First-principles data

Ba₄AsTe₂I (I4/mmm) / DFT-r2SCAN / density: 4.858 g/cm³ / mean distance to the nearest neighbour: 3.377 Å / lattice constant a: 6.977 Å / lattice constant c: 14.13 Å / mean distance from the As site to its 6 nearest neighbours: 3.385 Å
Co₂Fe₃Ni₂ (Imm2) / DFT-PBEsol / density: 8.859 g/cm³ / mean distance to the nearest neighbour: 2.447 Å / lattice constant a: 2.484 Å / lattice constant b: 3.446 Å / lattice constant c: 17.64 Å / mean distance from the Ni site to its 8 nearest neighbours: 2.470 Å
VSn₂Al₃Ca₃O₁₄ (P321) / DFT-HSE06 / density: 4.139 g/cm³ / mean distance to the nearest neighbour: 1.890 Å / lattice constant a: 8.173 Å / lattice constant c: 4.948 Å / mean distance from the V site to its 6 nearest neighbours: 1.888 Å
Ge6H12N3OP (R3m) / HSE06+D3 / density: 2.777 g/cm³ / mean distance to the nearest neighbour: 1.564 Å / lattice constant a: 11.39 Å / lattice constant c: 8.568 Å / mean distance from the Ge site to its 2 nearest neighbours: 1.525 Å
Ag₂SmLiP₂ (P3̄m1) / DFT-PBEsol / density: 6.928 g/cm³ / mean distance to the nearest neighbour: 2.614 Å / lattice constant a: 4.214 Å / lattice constant c: 6.779 Å / mean distance from the Ag site to its 7 nearest neighbours: 2.623 Å
BiLuLa₃Sb₃ (Amm2) / DFT-r2SCAN / density: 7.141 g/cm³ / mean distance to the nearest neighbour: 3.188 Å / lattice constant a: 4.580 Å / lattice constant b: 12.95 Å / lattice constant c: 9.145 Å / mean distance from the Lu site to its 6 nearest neighbours: 3.158 Å
MnRbSb (P4/nmm) / DFT-PBEsol (remark: not the ground state) / density: 4.773 g/cm³ / mean distance to the nearest neighbour: 3.017 Å / lattice constant a: 4.634 Å / lattice constant c: 8.494 Å / mean distance from the Sb site to its 4 nearest neighbours: 2.724 Å [lab value: a = 4.717 Å (powder, 9.9 K, neutron diffraction)]
PtAg₂Sr (Cmcm) / DFT-r2SCAN / density: 9.378 g/cm³ / mean distance to the nearest neighbour: 2.831 Å / lattice constant a: 4.560 Å / lattice constant b: 10.29 Å / lattice constant c: 7.523 Å / mean distance from the Ag site to its 6 nearest neighbours: 2.919 Å
Ni₄Ru₂WNbSi₁₀ (C2) / DFT-r2SCAN / density: 6.416 g/cm³ / mean distance to the nearest neighbour: 2.373 Å / lattice constant a: 5.573 Å / lattice constant b: 16.58 Å / lattice constant c: 5.571 Å / β of the conventional cell: 91.02 °
Cs3InF4 (R3m) / DFT-HSE06 / density: 4.473 g/cm³ / mean distance to the nearest neighbour: 2.612 Å / lattice constant a: 8.547 Å / lattice constant c: 10.38 Å / mean distance from the In site to its 3 nearest neighbours: 2.214 Å
Nb2CoNiSi4 (Pm) / DFT-r2SCAN / density: 6.611 g/cm³ / mean distance to the nearest neighbour: 2.394 Å / lattice constant a: 4.965 Å / lattice constant b: 3.793 Å / lattice constant c: 6.033 Å / β of the conventional cell: 113.2 °
HfMn2Ga5 (I4/mmm), spins alternating (100) planes / DFT-r2SCAN / density: 8.464 g/cm³ / mean distance to the nearest neighbour: 2.675 Å
BaSnO₃ (barium metastannate) (R3̄) / DFT-r2SCAN / density: 6.225 g/cm³ / mean distance to the nearest neighbour: 2.178 Å / lattice constant a: 5.699 Å / lattice constant c: 17.30 Å / mean distance from the Ba site to its 6 nearest neighbours: 2.717 Å [lab value: BaSnO3 (Pm-3m): density = 7.238 g/cm³]
HoAgO₂ (R3̄m) / DFT-PBEsol (remark: not the ground state) / density: 9.254 g/cm³ / mean distance to the nearest neighbour: 2.334 Å / lattice constant a: 3.444 Å / lattice constant c: 15.97 Å / mean distance from the Ag site to its 6 nearest neighbours: 2.536 Å
Nb₃Al₄C₆ (R3̄m) / DFT-r2SCAN / density: 5.205 g/cm³ / mean distance to the nearest neighbour: 2.066 Å / lattice constant a: 3.257 Å / lattice constant c: 47.77 Å / mean distance from the Nb site to its 6 nearest neighbours: 2.280 Å
C₅FeSe₅ (C2/c) / r2SCAN+rVV10 / density: 3.139 g/cm³ / mean distance to the nearest neighbour: 1.692 Å / lattice constant a: 13.56 Å / lattice constant b: 7.682 Å / lattice constant c: 11.36 Å / β of the conventional cell: 114.0 °
PdK₂ (P6/mmm) / DFT-r2SCAN / density: 3.511 g/cm³ / mean distance to the nearest neighbour: 3.231 Å / lattice constant a: 5.394 Å / lattice constant c: 3.466 Å / mean distance from the Pd site to its 14 nearest neighbours: 3.550 Å
Hf₄CP (I4₁md) / DFT-r2SCAN / density: 11.21 g/cm³ / mean distance to the nearest neighbour: 2.294 Å / lattice constant a: 7.951 Å / lattice constant c: 7.094 Å / mean distance from the P site to its 6 nearest neighbours: 2.504 Å
La₂SbO₂ (I4/mmm) / DFT-r2SCAN / density: 6.230 g/cm³ / mean distance to the nearest neighbour: 2.626 Å / lattice constant a: 4.049 Å / lattice constant c: 14.03 Å / mean distance from the La site to its 4 nearest neighbours: 2.366 Å [lab value: a = 4.067, c = 13.705 Å (anti-ThCr2Si2 type tetragonal, powder)]
ordered Sc₃Cu₂Al₀.₅In₀.₅ (Pmmm) / DFT-r2SCAN / density: 5.021 g/cm³ / mean distance to the nearest neighbour: 2.831 Å
WZnCa₂O₆ (Fm3̄m) / DFT-PBEsol / density: 5.878 g/cm³ / mean distance to the nearest neighbour: 2.089 Å / lattice constant a: 7.833 Å / mean distance from the Ca site to its 12 nearest neighbours: 2.770 Å
MgLi2SiTe4 (I-42m) / DFT-HSE06 / density: 3.969 g/cm³ / mean distance to the nearest neighbour: 2.610 Å / lattice constant a: 6.188 Å / lattice constant c: 12.60 Å / mean distance from the Li site to its 4 nearest neighbours: 2.726 Å
GaNb₂ (I4/mmm) / DFT-r2SCAN / density: 8.263 g/cm³ / mean distance to the nearest neighbour: 2.820 Å / lattice constant a: 3.437 Å / lattice constant c: 8.694 Å / mean distance from the Ga site to its 10 nearest neighbours: 2.840 Å
ordered Ti₃In₀.₅Ga₀.₅N (P4/mmm) / DFT-r2SCAN / density: 5.839 g/cm³ / mean distance to the nearest neighbour: 2.225 Å / lattice constant a: 4.179 Å / lattice constant c: 8.139 Å / mean distance from the Ga site to its 12 nearest neighbours: 2.858 Å
TiPbBaSe₄ (P2₁/m) / DFT-r2SCAN / density: 5.479 g/cm³ / mean distance to the nearest neighbour: 2.591 Å / lattice constant a: 7.162 Å / lattice constant b: 7.119 Å / lattice constant c: 8.828 Å / β of the conventional cell: 107.5 °
Tl₃Pd₄ (R3̄) / DFT-r2SCAN / density: 13.09 g/cm³ / mean distance to the nearest neighbour: 2.762 Å / lattice constant a: 12.70 Å / lattice constant c: 5.660 Å / mean distance from the Tl site to its 14 nearest neighbours: 3.184 Å
In₆S₂OSe₆ (Imm2) / DFT-HSE06 / density: 4.752 g/cm³ / mean distance to the nearest neighbour: 2.400 Å / lattice constant a: 12.09 Å / lattice constant b: 12.35 Å / lattice constant c: 5.817 Å / mean distance from the In site to its first shell of neighbours: 2.505 Å
Al₂PtW₄Nb (Pm) / DFT-r2SCAN / density: 14.28 g/cm³ / mean distance to the nearest neighbour: 2.547 Å / lattice constant a: 4.914 Å / lattice constant b: 5.004 Å / lattice constant c: 5.094 Å / β of the conventional cell: 90.10 °
Bi₄Rh₃CoS₄ (R3) / DFT-HSE06 / density: 9.784 g/cm³ / mean distance to the nearest neighbour: 2.461 Å / lattice constant a: 8.606 Å / lattice constant c: 10.57 Å / mean distance from the Bi site to its 4 nearest neighbours: 2.639 Å
WO₂ (tungsten(IV) oxide) (Pbcn) / DFT-r2SCAN / density: 10.88 g/cm³ / mean distance to the nearest neighbour: 2.003 Å / lattice constant a: 4.905 Å / lattice constant b: 5.696 Å / lattice constant c: 4.718 Å / mean distance from the W site to its 6 nearest neighbours: 2.028 Å [lab value: WO2 (monoclinic, P21/c): density = 10.8 g/cm³ (298 K)]
NiLuLiGe (F4̄3m) / DFT-r2SCAN / density: 8.896 g/cm³ / mean distance to the nearest neighbour: 2.668 Å / lattice constant a: 6.161 Å / mean distance from the Ge site to its 8 nearest neighbours: 2.668 Å
Ti₃Ta₂ZrGe₂Si (Amm2) / DFT-r2SCAN / density: 8.547 g/cm³ / mean distance to the nearest neighbour: 2.608 Å / lattice constant a: 3.656 Å / lattice constant b: 11.94 Å / lattice constant c: 6.853 Å / mean distance from the Ta site to its 11 nearest neighbours: 2.907 Å